Simulation summary

compound	symmetry	lab value	functional	computed VBM–CBM gap [eV]
Al₄(P₂S₆)₃	C2	-	r2SCAN+rVV10	2.5
Hg₂CdTe₂S	Cmc2₁	-	r2SCAN+rVV10	0.2
tin niobate	R3m	SnNb2O6 (C2/c): band gap 2.4 eV	DFT-r2SCAN	2.4
Na₃TlBr₆	P2₁/c	-	r2SCAN+rVV10	2.0